DFT results

DFT-r2SCAN gives Nb7C2N5 (space group No. 71) a lattice constant a of 3.123 Å, a lattice constant b of 4.398 Å, a lattice constant c of 22.23 Å, a density of 8.098 g/cm³, a mean distance to the nearest neighbour of 2.190 Å and a shortest distance from N to its first shell of neighbours of 2.199 Å.
DFT-HSE06 predicts that CoSnO3 (cobalt metastannate) (space group No. 148) (uniaxial strain ∥ [0001]: -3%) has a lattice constant a of 5.330 Å, a lattice constant c of 13.67 Å, a density of 6.687 g/cm³, a mean distance to the nearest neighbour of 2.032 Å, a shortest distance from Co to its first shell of neighbours of 2.051 Å and a longest distance from Co to its first shell of neighbours of 2.225 Å.
DFT-r2SCAN predicts that Ti2Nb2CN (space group P3m1) has a lattice constant a of 3.072 Å, a lattice constant c of 9.790 Å, a density of 6.382 g/cm³ and a mean distance to the nearest neighbour of 2.139 Å.
r2SCAN+rVV10 predicts that Ti2Mo2S3Te5 (space group No. 156) has a lattice constant a of 3.475 Å, a lattice constant c of 26.82 Å, a density of 6.052 g/cm³ and a mean distance to the nearest neighbour of 2.592 Å.
DFT-r2SCAN gives Ge5Si10C (space group No. 156) (+1% (0001) biaxial strain) a lattice constant a of 3.841 Å, a lattice constant c of 25.11 Å, a density of 3.395 g/cm³, a mean distance to the nearest neighbour of 2.307 Å, a shortest distance from Si to its first shell of neighbours of 1.926 Å and a longest distance from Si to its first shell of neighbours of 2.421 Å.
DFT-r2SCAN gives PdNbSi (space group No. 62) a lattice constant a of 6.464 Å, a lattice constant b of 3.752 Å, a lattice constant c of 7.451 Å, a density of 8.358 g/cm³, a mean distance to the nearest neighbour of 2.509 Å and a shortest distance from Pd to its first shell of neighbours of 2.418 Å. As measured, it has a = 6.43, b = 3.767, c = 7.444 Å (Guinier powder X-ray diffraction, on the paper's own axes).
r2SCAN+D3(BJ) predicts that C4HClN2S2 (space group No. 14) has a lattice constant a of 7.596 Å, a lattice constant b of 11.16 Å, a lattice constant c of 7.975 Å, a density of 1.815 g/cm³, a mean distance to the nearest neighbour of 1.351 Å and a β of the conventional cell of 107.0 °.
DFT-r2SCAN predicts that AuNi2La2 (space group No. 65) (-2.4% (001) biaxial strain) has a lattice constant a of 3.874 Å, a lattice constant b of 13.61 Å, a lattice constant c of 3.967 Å, a density of 9.400 g/cm³, a mean distance to the nearest neighbour of 2.669 Å and a shortest distance from Au to its first shell of neighbours of 2.691 Å.
rev-vdW-DF2 gives Ge4SSe2Te (space group No. 6) a lattice constant a of 4.455 Å, a lattice constant b of 3.920 Å, a lattice constant c of 11.12 Å, a density of 5.202 g/cm³, a mean distance to the nearest neighbour of 2.556 Å and a β of the conventional cell of 90.49 °.
DFT-r2SCAN gives SnGeSe2 (space group R-3m) a lattice constant a of 4.107 Å, a lattice constant c of 40.47 Å, a density of 5.888 g/cm³, a mean distance to the nearest neighbour of 2.893 Å, a shortest distance from Sn to its first shell of neighbours of 2.976 Å and a longest distance from Sn to its first shell of neighbours of 2.982 Å.
DFT-r2SCAN predicts that CoHfSi (space group No. 62) has a lattice constant a of 6.360 Å, a lattice constant b of 3.811 Å, a lattice constant c of 7.016 Å, a density of 10.37 g/cm³, a mean distance to the nearest neighbour of 2.441 Å and a shortest distance from Co to its first shell of neighbours of 2.312 Å.
DFT-r2SCAN predicts that Sn2InAg9 (space group No. 187) has a lattice constant a of 3.071 Å, a lattice constant c of 28.36 Å, a density of 9.482 g/cm³, a mean distance to the nearest neighbour of 2.911 Å, a shortest distance from Sn to its first shell of neighbours of 3.059 Å and a longest distance from Sn to its first shell of neighbours of 3.071 Å.